DFT results

With r2SCANh, we obtain for monoclinic F6TaTl (space group P2/c) a calculated band gap of 6.23 eV.
With HSE06, we obtain for rhombohedral IrO6Sc3 (space group R-3) a calculated band gap of 3.87 eV.
With r2SCANh, we obtain for monoclinic beryllium selenide (BeSe) (space group C2/m) a calculated band gap of 0.63 eV. When BeSe (F-43m) is measured, the band gap is 4.0 eV.
Calculations on tetragonal CsCu2NbS2Se2 (space group P-4) with HSE06 yield a calculated band gap of 2.68 eV.
Calculations on NaBeN (space group P4/nmm) with HSE06 yield a calculated band gap of 3.02 eV.
Calculations on CuO2 (space group Pnnm) with HSE06 yield a calculated band gap of 0.00 eV.
Calculations on orthorhombic GeSr3Te (space group Pnma) with r2SCAN+rVV10 yield a calculated band gap of 0.21 eV.
With HSE06, we obtain for hexagonal CoN2W (space group P63/mmc) a calculated band gap of 0.62 eV.
Calculations on Mn4FeCr7N12 (space group P4mm) with HSE06 yield a calculated band gap of 0.00 eV.
With HSEsol, we obtain for triclinic Mg3Te12TlZn8 (space group P1) a calculated band gap of 0.92 eV.
Calculations on Tl2SrTe2 (space group R-3m) (start: r²SCAN) with GW (G₀W₀@r2SCAN) yield a calculated band gap of 1.91 eV.
Calculations on NaBiS2 (space group C2/c) with HSE06 with spin-orbit coupling yield a calculated band gap of 0.99 eV. Experimentally, NaBiS2 (alloy, Fm-3m) has a band gap of 1.4 eV (nanostructure, optical absorption).
Calculations on rhombohedral GeSrTe2 (space group R-3m) with DD-r2SCANH with spin-orbit coupling yield a calculated band gap of 2.01 eV.
With HSE06, we obtain for trigonal Nb4Ni5O15 (space group P-3) a calculated band gap of 3.98 eV.
With HSE06, we obtain for monoclinic CsF8TlZr (space group C2/c) a calculated band gap of 4.75 eV.
With HSE06, we obtain for rhombohedral AsCdLi3Se (space group R-3m) a calculated band gap of 1.78 eV.
With r²SCAN, we obtain for Ti6GaC5Sb (space group P-6m2) a calculated band gap of 0.00 eV.
With r2SCAN+U, we obtain for tetragonal Mn3O10TeZn (space group P42nm) a calculated band gap of 0.95 eV.
Calculations on orthorhombic AgK3Se (space group Pnma) with HSE06 yield a calculated band gap of 1.86 eV.
With r2SCAN+rVV10, we obtain for W2TeS3 (space group P63/mmc) a calculated band gap of 1.06 eV.
Calculations on orthorhombic AlPtY (space group Pnma) with HSE06 yield a calculated band gap of 0.00 eV.
With r²SCAN, we obtain for orthorhombic cadmium orthostannate (Cd2SnO4) (space group Pbca) a calculated band gap of 1.06 eV.
With r²SCAN, we obtain for Sr(NO3)2 (space group Pa-3) a calculated band gap of 4.40 eV.
Calculations on trigonal zirconium ditelluride (ZrTe2) (space group P-3c1) with r2SCAN+D4 yield a calculated band gap of 0.00 eV.